## Ag3PO4 (P-43n), +0.8% uniaxial strain along [001]
WC results
remark: doubtful: the gap is so narrow that the bands may be crossed or inverted
calculated energy gap: 0.11 eV

## Sr2LuInTe4 (P2/m), at a pressure of 2 GPa
HSE06 results
remark: doubtful: the gap is so narrow that the bands may be crossed or inverted
calculated energy gap: 0.13 eV

## FrAg2CuSe2 (C2/m)
HSE06 results
calculated energy gap: 2.81 eV

## HfRh5 (Cmmm), +0.5% biaxial strain in the (001) plane
HSE06 results
calculated energy gap: 0.00 eV

## C7H6N2 (P21), at a pressure of 0.5 GPa
LDA results
calculated energy gap: 3.29 eV

## chalcopyrite CdGeAs2, biaxially strained by -2.4% in the (100) plane
TASK results
calculated energy gap: 0.61 eV
measured: unstrained CdGeAs2 (chalcopyrite, I-42d): band gap 0.53 eV (298 K)

## NbRu3O8 (C2/m), at a pressure of 20 GPa
BEEF-vdW results
calculated energy gap: 0.00 eV

## As (Pm-3m)
HSE06 results
calculated energy gap: 0.00 eV
measured: As (Cmce): band gap 0.29 eV (quoted from a scanning tunnelling study)

## ordered In0.8Al0.2As0.6Sb0.4 (Imm2)
r2SCAN50 results
calculated energy gap: 2.66 eV

## NiCo4Ge2 (R-3m), (0001) plane strained biaxially by +1.5%, remaining dimensions unchanged
HSE06 results
calculated energy gap: 0.00 eV

## HfScCu2Si2 (P21/m), biaxially strained by +2.4% in the (100) plane
SG4 results
calculated energy gap: 0.00 eV

## Rh5Pt4 (I4/mmm), +0.75% axial strain in the [110] direction
r2SCAN results
calculated energy gap: 0.00 eV

## Ga2B4N5P (P3m1)
HSE06 results
calculated energy gap: 0.00 eV

## MoIr3Co2 (C2/m)
HSE06 results
calculated energy gap: 0.00 eV

## ZnAl2O4 spinel
LDA results
calculated energy gap: 4.00 eV

## monoclinic ScOF (P21/c)
HSE06 results
calculated energy gap: 6.33 eV

## CdRhSi2 (P4/nmm), lattice fixed to that of ZnRhSi2
v2-sregTM results
calculated energy gap: 0.00 eV

## K2InBiBr6 (R3)
HSE06 results
calculated energy gap: 1.98 eV

## ordered Mg0.25Hg0.75Se (Amm2)
ωB97X results
calculated energy gap: 4.51 eV

## ordered Sn0.25Ge0.5Si0.25Se2 (P-4)
HSE06 results
calculated energy gap: 2.36 eV

## ordered ZrPtSe2.5Te1.5 (Pm), +1.6% axial strain in the [100] direction
r2SCAN results
calculated energy gap: 0.00 eV

## ordered SnS0.2Se1.6Te0.2 (P3m1)
r2SCAN+D3(BJ) results
calculated energy gap: 0.00 eV

## Au4In3Sb (Pmmm)
r2SCAN results
calculated energy gap: 0.00 eV

## Mg3La3Pt2Pd (P-62m)
r2SCAN results
calculated energy gap: 0.00 eV